DFT results

Calculations on CuNb$_2$Ti (space group P4/nmm) with linear response in r²SCAN yield a λ$_e$-ph of 1.03.
Calculations on InNaSb$_4$ (space group Pnma) (temperature: 300) with Boltzmann equation in r²SCAN yield a r2SCAN BTE lattice thermal conductivity at 300 K, averaged over x, y and z of 0.62 W/(m K), a worst-direction phonon thermal conductivity k$_{ph}$ at 300 K (Boltzmann transport, r2SCAN) of 0.30 W/(m K), a ratio of maximum to minimum directional lattice thermal conductivity at 300 K from the Boltzmann transport equation with the r2SCAN functional of 4.26, a mean relative phonon linewidth at 300 K (BTE, r2SCAN) of 5.98 % and an off-diagonal fraction κ$_{OD}$/κ$_L$ at 300 K (BTE, r2SCAN) of 19.08 %.
Calculations on beta-vanadia with r²SCAN+rVV10 yield a sliding barrier ΔE$_{slide}$ of 14.11 meV Å⁻² and an interlayer slip barrier (harder-to-shear interface if there are two) of 14.11 meV Å⁻².
With Boltzmann equation in r²SCAN, we obtain for CuTlCs$_2$GeTe$_4$ (space group P2$_1$2$_1$2$_1$) (temperature: 300) a mean relative phonon linewidth at 300 K (BTE, r2SCAN) of 11.13 %.
With DFT-r2SCAN, we obtain for AlSi$_2$ON$_3$ (space group P6$_3$/m) (temperature: 300, grain: 20) a c-axis κ$_{lat}$ at 300 K from first-principles Boltzmann transport (r²SCAN) of 144.62 W/(m K).
With r²SCAN+U, we obtain for WVO$_4$ (space group P$\bar{1}$) a magnetization M of 0.00 μB/atom.
With r²SCAN+rVV10, we obtain for NiZrGe half-Heusler a cell volume per atom of 16.6 Å³/atom.
Calculations on InSb$_2$S$_4$Cl (space group C2/m) with r²SCAN+rVV10 yield a cell volume per atom of 24.3 Å³/atom. Experimentally, it has a volume of 24.32 Å³/atom (293 K, diffraction).
With DFT-r2SCAN, we obtain for Al$_3$Cu$_9$Ge (space group P$\bar{4}$2m) a cell volume per atom of 12.4 Å³/atom.
With DFT-r2SCAN, we obtain for a (21$\bar{3}$0)-oriented ordered Sn$_{0.5}$Ge$_{0.5}$ surface (space group P6$_3$mc) a γ$_{surf}$ of 0.74 J m-2.
Calculations on CuSeS (space group P2$_1$3) with r²SCAN+rVV10 yield an E$_{form}$ of -0.16 eV/atom.
Calculations on tin(II) sulfide (SnS) (space group P2$_1$3) with DFT-HSE06 yield a calculated minimum direct energy gap of 2.27 eV. As measured, SnS (Pnma) has a smallest direct gap of 1.23 eV (20 K, photoreflectance).
Calculations on hafnium disilicide (HfSi$_2$) (space group Fddd) (spin-orbit: if heavy) with the Boltzmann equation for a metal (r²SCAN, scaled by Ziman's formula, with PBEsol's spin-orbit correction) yield a ρ$_{ph}$(77 K) from Ziman's formula (r2SCAN, with any SOC correction) of 1.25 uOhm cm.
With DFT-PBEsol, we obtain for a (01$\bar{1}$)-oriented Bi$_3$Rb$_4$SbF$_{16}$ surface (space group P1) a γ$_{surf}$ of 0.26 J m-2.
Calculations on NiSi$_5$P$_4$ (space group I$\bar{4}$) with a learned potential yield an energy above this phase of the lowest-lying other polymorph found by crystal structure prediction (both optimised with a machine-learned force field) of 97 meV/atom.
Calculations on wurtzite CdSe (space group P63mc) with DFT-HSE06 yield an E$_{form}$ of -0.76 eV/atom. Measurements on it find a formation enthalpy of -136 kJ/mol (hexagonal).